| formula | symmetry | system | functional | remark | result | observed |
|---|---|---|---|---|---|---|
| monoclinic VHfS2Se2 | C2/m | - | LDA | - | net magnetic moment 0.17 μB/atom | - |
| orthorhombic Zr2Au2Al3Ga | Fmmm | - | r²SCAN | - | density of states within about 0.2 eV of the Fermi level 0.384 states/eV per atom | - |
| SrPdCuAsSb | P4/nmm | - | optB88-vdW | - | formation energy -0.64 eV/atom | - |
| orthorhombic FeGaIn | Pmmm | alternating spin-up and spin-down (100) planes | PBEsol | - | density 7.982 g/cm³; mean distance to the nearest neighbour 2.507 Å | - |
| monoclinic La4SnPbO10 | P2/m | +1.5% axial strain in the [010] direction | HSE06 | - | lattice constant a 6.558 Å; lattice constant b 3.467 Å; lattice constant c 9.736 Å; density 7.815 g/cm³; mean distance to the nearest neighbour 2.240 Å; shortest distance from Sn to its first shell of neighbours 2.049 Å | - |
| α-cristobalite-like carbon dioxide | - | - | WC | - | volume 7.5 Å³/atom | CO2 (Pa-3): volume 14.82 Å³/atom (150 K, diffraction) |
| monoclinic TiSnPt2S8 | C2/m | - | PET-OMat-S (machine-learned potential) | - | volume 21.5 Å³/atom | - |
| monoclinic CrTi3P4 | P2/m | - | PBEsol | not the ground state | mean distance from the Ti site to its 6 nearest neighbours 2.469 Å | - |
| trigonal Cd2Zn4Se3Te3 | P3m1 | - | PBEsol | - | elastic constant C44 17.82 GPa; Poisson's ratio (Hill average) 0.328; longitudinal speed of sound in a polycrystal 3.734 km/s; transverse speed of sound in a polycrystal 1.891 km/s; elastic Debye temperature 210.2 K | - |
| hexagonal MoReS4 | P-6m2 | - | rev-vdW-DF2 | - | volume 17.7 Å³/atom | - |
| triclinic CoIrSb2O8 | P-1 | (010) plane strained biaxially by +1.5% | r²SCAN | - | volume 11.4 Å³/atom | - |
| Sr3Au6Zn3AlGa2 | F222 | -1.5% biaxial strain in the (010) plane, other dimensions held | r²SCAN | - | density of states within about 0.4 eV of the Fermi level 0.430 states/eV per atom | - |